Rb$_6$FeGe$_2$O$_8$ [P$\bar{1}$] by PBE+U → total magnetic moment per atom 0.2 μB/atom
Pd$_3$Cu intermetallic [Cmmm], (001) biaxial strain, ε = +1.6% by DFT (PBE) → V/N 15 Å^3/atom
scheelite zirconium germanate by SevenNet-l3i5 (machine-learned potential) → V/N 11 Å^3/atom; vs experiment: volume = 10.41 Å³/atom (diffraction)
CaCu5-type ThNi$_5$, (0001) biaxial strain, ε = -0.75% by DFT (PBEsol) → DOS near E$_F$ (about ±0.2 eV) 1.069 states/eV per atom, spin polarization around the Fermi energy -23.83 %, maximum site-projected spin moment 0.249 μB, energy difference ΔE with respect to the unstrained lattice 1.602 meV per atom, direction-averaged in-plane stress σ$_{ip}$ (positive for tension) -2.609 GPa
Y$_2$FeO$_4$ (yttrium iron oxide) [Pbca] by PBE+U → total magnetic moment per atom 0.0 μB/atom
Sb$_2$Se$_2$Te, freestanding sheet by DFT-LDA (remark: doubtful) → ionization potential (IP) 5.6 eV
Ni3Ag2CuSn2 [Pmm2], +3% biaxial strain in the (001) plane by DFT-LDA → V/N 14 Å^3/atom
Sr2Cu3O4Cl2 [I4/mmm] by DFT (PBEsol) → total magnetic moment per atom 0.1 μB/atom